Computed values

monoclinic Zn2SnSiO6 (P2_1/c), Ge at the Si position (GeSi), substitution level 1/4; WC; calculated largest gap near EF 1.862 eV; calculated highest occupied to lowest unoccupied eigenvalue gap 1.862 eV
akimotoite (MgSiO3) (R-3), Bi substituting for Mg, 1 in 8; PBE+D3; calculated largest gap near EF 3.371 eV; calculated highest occupied to lowest unoccupied eigenvalue gap 0.703 eV [lab value: undoped MgSiO3 (enstatite, Pbca): band gap = 8.8 eV (300 K, normal-incidence specular reflectance)]
AlBN2 (R3m), neutral Al vacancy, 28-atom cell; rSCAN; calculated largest gap near EF 2.385 eV; calculated highest occupied to lowest unoccupied eigenvalue gap 1.266 eV
monoclinic GaAlPSb (Cm), neutral P-on-Sb antisite defect (PSb), biaxially strained by -1.5% in the (10-10) plane (ordered-cell indices), supercell of 36 atoms; r²SCAN; calculated largest gap near EF 0.690 eV; calculated highest occupied to lowest unoccupied eigenvalue gap 0.690 eV
tetragonal ordered ZnS0.5Se0.5 (P-4m2), Cd at the Zn position (CdZn) (next to 4 S), substitution level 1/16; vdW-DF2; calculated largest gap near EF 1.653 eV; calculated highest occupied to lowest unoccupied eigenvalue gap 1.653 eV
WMoS4 (P-6m2); PBE; calculated largest gap near EF 0.796 eV; calculated highest occupied to lowest unoccupied eigenvalue gap 0.796 eV [lab value: WMoS4 (alloy, P63/mmc): band gap = 1.4 eV (photoluminescence at ambient conditions)]
α-WO3 (P4/nmm), Ta at the W position (TaW), 12.5% Ta doping; PBE; calculated largest gap near EF 0.917 eV; calculated highest occupied to lowest unoccupied eigenvalue gap 0.000 eV [lab value: undoped WO3 (P21/c): band gap = 2.8 eV (approximate)]
trigonal ordered Al0.5Ga0.5N (P3m1); PBE0; calculated largest gap near EF 4.748 eV; calculated highest occupied to lowest unoccupied eigenvalue gap 4.748 eV
trigonal ordered SnS1.5Se0.5 (P3m1), Cl at the S position (ClS) (site 1 of 3), substitution level 1/12; LDA; calculated largest gap near EF 0.339 eV; calculated highest occupied to lowest unoccupied eigenvalue gap 0.000 eV
stannite Cu2CoSnS4; PBE+U; calculated largest gap near EF 0.991 eV; calculated highest occupied to lowest unoccupied eigenvalue gap 0.991 eV
2H-MoTe2; PBE; calculated largest gap near EF 0.668 eV; calculated highest occupied to lowest unoccupied eigenvalue gap 0.668 eV [lab value: band gap = 1.0 eV (2H, bulk, indirect)]
rhombohedral TiSi4C5 (R3m), neutral C self-interstitial (C(i)), 40-atom supercell; r2SCANh; calculated largest gap near EF 1.366 eV; calculated highest occupied to lowest unoccupied eigenvalue gap 1.366 eV
6H-ZnS; HSE06@PBE; calculated largest gap near EF 3.196 eV; calculated highest occupied to lowest unoccupied eigenvalue gap 3.196 eV [lab value: band gap = 3.84 eV (6H)]
hexagonal ordered In0.5Ga0.5Se (P-6m2), neutral missing In atom (VIn), 32-atom supercell; PBE+D3(BJ); calculated largest gap near EF 0.331 eV; calculated highest occupied to lowest unoccupied eigenvalue gap 0.000 eV
alpha-quartz SiO2 (P3121), N substituting for O, 5.56% N; PBEsol; calculated largest gap near EF 3.992 eV; calculated highest occupied to lowest unoccupied eigenvalue gap 0.788 eV [lab value: undoped SiO2 (α-quartz, P3121): band gap = 8.9 eV]
rhombohedral Pb7S6Se (R-3m); LDA; calculated largest gap near EF 0.294 eV; calculated highest occupied to lowest unoccupied eigenvalue gap 0.294 eV